First-principles data

rhombohedral SnGeTe$_2$ (R-3m)
functional: revPBE
average volume per atom: 30.4 A^3/atom

orthorhombic LiLaVAs$_2$ (Pmmm), +3.6% isotropic strain within the (100) plane
functional: PET-OMat-S (machine-learned potential)
average volume per atom: 20.8 A^3/atom

cubic K$_2$GaBO$_4$ (F-43m)
functional: DFT (LDA)
average volume per atom: 13.5 A^3/atom

rock-salt NaF
functional: PW91
average volume per atom: 12.9 A^3/atom
lab value: volume 12.44 Å³/atom (303 K, diffraction)

trigonal GeCdZnO$_3$ (P3m1)
functional: DFT-PBEsol
average volume per atom: 14.4 A^3/atom

cubic Cs$_2$SnI$_6$ (Fm-3m)
functional: r2SCAN+SOC
average volume per atom: 46.2 A^3/atom
lab value: volume 43.67 Å³/atom (293 K, diffraction)

rhombohedral Ba$_2$LaTaO$_6$ (R-3)
functional: DFT-PBE
average volume per atom: 16.5 A^3/atom

PbGeC2 (P-4m2), +2% uniaxial strain along [110]
functional: PBE+D3
average volume per atom: 15.2 A^3/atom

tetragonal PtS, -3% isotropic strain within the (100) plane
functional: DFT-PBEsol
average volume per atom: 17.7 A^3/atom
lab value: unstrained PtS (P42/mmc): volume 18.36 Å³/atom (diffraction)

CdZnS2 (P-4m2)
functional: DFT (LDA)
average volume per atom: 21.0 A^3/atom

rock-salt CaS
functional: DFT-r2SCAN
average volume per atom: 23.2 A^3/atom
lab value: volume 23.03 Å³/atom (diffraction)

rhombohedral Bi$_2$MnFeO$_6$ (R3)
functional: DFT-PBE
average volume per atom: 12.6 A^3/atom

AuAl (R-3m)
functional: DFT-r2SCAN
average volume per atom: 16.8 A^3/atom

wurtzite AlN (P6$_3$mc), -0.75% isotropic strain within the (0001) plane
functional: DFT-PBEsol
average volume per atom: 10.4 A^3/atom
lab value: unstrained AlN (P63mc): volume 10.43 Å³/atom (diffraction)

FeCo6Pt (P4/mmm), +1.5% biaxial strain in the (110) plane
functional: PET-OMat-S (machine-learned potential)
average volume per atom: 11.9 A^3/atom

cubic Sc$_4$Co$_7$Ge$_6$ (Im-3m), +0.8% uniaxial strain parallel to [111]
functional: DFT (LDA)
average volume per atom: 13.3 A^3/atom